First-principles data

GeO₈SiSn₂ (#44); PBE0@PBE; calculated bandgap 3.9 eV
CNNbTi (#160), neutral Nb vacancy (V_Nb), simulation box of 28 atoms; PBE; mean density of states in a window of roughly ±0.4 eV centred on EF 0.296 states/eV per atom
wurtzite AlN (P63mc); PBE; average volume per atom 11 Å^3/atom; vs experiment: volume 10.43 Å³/atom (diffraction)
Ti3NbN4 (R-3m), (11-20) surface, 7.4 Å film; WC (remark: doubtful: it includes the strain energy of another functional's geometry); specific surface energy 3.0 J m-2